## HfN (P63mc, no. 186), at 5 GPa
r²SCAN results
density of states within about 0.2 eV of the Fermi level: 0.632 states/eV per atom

## Y2TaNbO8 (C2, no. 5), -2.4% uniaxial strain parallel to [100]
MACE-MPA-0 (machine-learned potential) results
volume: 13 Å³/atom

## CdCl2-type CoCl2
LDA results
lowest optical phonon at the zone centre (negative if imaginary): 162.2 cm⁻¹

## HfNiZn5 (P4/mmm, no. 123)
MACE-MPA-0 (machine-learned potential) results
lowest optical phonon at the zone centre (negative if imaginary): 77.39 cm⁻¹

## double perovskite Ca2TiSiO6, (001) in-plane biaxial strain of +4.5%
r2SCANh results
calculated smallest direct gap: 3.430 eV

## Zr2PtNiSn2 (R3m, no. 160)
PBE results
volume: 21 Å³/atom

## Co2SiO4 (Fd-3m, no. 227), (110) in-plane biaxial strain of +0.8%
PBEsol results
density of states within about 0.4 eV of the Fermi level: 0.552 states/eV per atom
spin polarisation near the Fermi level: -99.31 %
largest spin moment on one atom: 2.535 μB
energy relative to the unstrained cell: 1.235 meV/atom
mean in-plane stress, positive in tension: 2.654 GPa
measured: unstrained Co2SiO4 (olivine, Pnma): ordered moment = 3.3 μB (for Co, neutron diffraction)

## In3GaO6 (R3, no. 146)
PBE0@PBE results
calculated smallest direct gap: 3.700 eV

## Sc3TiN4 (Pm-3m, no. 221)
LDA results
remark: without LO-TO splitting
highest zone-center phonon frequency: 582 cm-1

## GeHf5N8 (Pm, no. 6)
r²SCAN results
mean electronic relative permittivity: 6.052
long-wavelength refractive index (mean over directions): 2.460

## Hf3SiO8 (C2/m)
PBE results
remark: without LO-TO splitting
highest zone-center phonon frequency: 804 cm-1

## GaN (P-6m2, no. 187)
PBEsol results
volume: 10 Å³/atom
measured: GaN (P63mc): volume = 11.52 Å³/atom (diffraction)

## NaNdZr2O6 (Fm-3m, no. 225), at 15 GPa
PBE results
net magnetic moment: 0.3 μB/atom

## PbSnO2 (P4/nmm, no. 129), (001) in-plane biaxial strain of +1.6%
PET-OMAD-S+D3(BJ) (machine-learned potential) results
lowest optical phonon at the zone centre (negative if imaginary): 42.34 cm⁻¹

## NaNbO3 (Pm-3m), on the lattice of NaWO3
r²SCAN results
calculated band gap: 2.2 eV
measured: unstrained NaNbO3 (cubic, Pm-3m): optical gap = 3.29 eV (powder, polymerised gel synthesis, UV-visible absorption)

## Li9Ge4 (P63/mmc, no. 194)
PBE results
remark: without LO-TO splitting
highest zone-center phonon frequency: 421 cm-1

## BiOF (R-3m), -2.4% biaxial strain in the (0001) plane
PBEsol results
lattice constant a: 3.871 Å
lattice constant c: 20.73 Å
density: 9.039 g/cm³
mean distance to the nearest neighbour: 2.346 Å
shortest distance from Bi to its first shell of neighbours: 2.280 Å
longest distance from Bi to its first shell of neighbours: 2.825 Å
measured: unstrained BiOF (zavaritskite, P4/nmm): density = 9.21 g/cm³ (calculated from X-ray cell)

## PbAl2HfO6 (R32, no. 155)
TPSS results
remark: doubtful: it includes the strain energy of another functional's geometry
formation energy: -2.7 eV/atom

## Co12Ni8B6Sb3 (Fm-3m)
PBE results
volume: 10 Å³/atom

## YScGaN3 (P3m1)
GW (G0W0@PBE) results
calculated smallest direct gap: 2.652 eV

## CaNiGeH (P4/nmm, no. 129), (100) in-plane biaxial strain of +1%
PET-OMat-S (machine-learned potential) results
volume: 16 Å³/atom
measured: unstrained CaNiGeH (P4/nmm): volume = 15.52 Å³/atom (diffraction)

## InGa3Se2S2 (P3m1), at 2 GPa
PET-OMAD-S+D3(BJ) (machine-learned potential) results
volume: 22 Å³/atom

## epsilon-InSe, +3% biaxial strain parallel to (0001), zero out-of-plane strain
PBE+D3(BJ) results
calculated band gap: 0.0 eV
measured: unstrained InSe (P-6m2): band gap = 1.31 eV (4 K, near-band-edge photoluminescence peak)

## MgP2O6 (P42/mnm, no. 136)
HSEsol results
calculated smallest direct gap: 4.559 eV

## WSiGe (P3212, no. 153), +1.5% uniaxial strain parallel to [0001]
PBEsol results
energy relative to the unstrained cell: 2.891 meV/atom
uniaxial stress, positive in tension: 4.342 GPa

## AgCu2Al (P-6m2)
EAM (force field) results
elastic constant C44: 23.43 GPa
Poisson's ratio (Hill average): 0.378
longitudinal speed of sound in a polycrystal: 4.367 km/s
transverse speed of sound in a polycrystal: 1.937 km/s
elastic Debye temperature: 266.1 K

## TiVO4 (I-4m2, no. 119), initial space group I-4m2
HSE06 results
net magnetic moment: 0.2 μB/atom

## KScO2 (R-3m, no. 166)
PET-MAD-S 1.6 (machine-learned potential) results
volume: 14 Å³/atom

## AlCu (Pmmn), +2.4% biaxial strain in the (010) plane
r²SCAN results
remark: doubtful
energy relative to the unstrained cell: 7.789 meV/atom

## Lu3In2As5 (C2/m, no. 12)
PBEsol results
remark: doubtful: it includes the strain energy of another functional's geometry
formation energy: -0.8 eV/atom

## CsCl-type AlRh, with the lattice vectors of FeRh
PBE results
remark: doubtful
density of states within about 0.2 eV of the Fermi level: 0.283 states/eV per atom

## InGaSb2 (P3m1, no. 156)
CHGNet 0.3.0 (machine-learned potential) results
elastic constant C11: 42.48 GPa
elastic constant C12: 28.87 GPa
elastic constant C13: 33.40 GPa
elastic constant C33: 53.55 GPa
elastic constant C44: -2.63 GPa